Calculated properties

Experimentally, Sr3Fe2O5Cl2 (I4/mmm) has a volume of 15.31 Å³/atom (diffraction). When Sr3Fe2O5Cl2 (space group I4/mmm) is calculated with r2SCAN+U, the mean atomic volume is 15.6 Å³ per atom.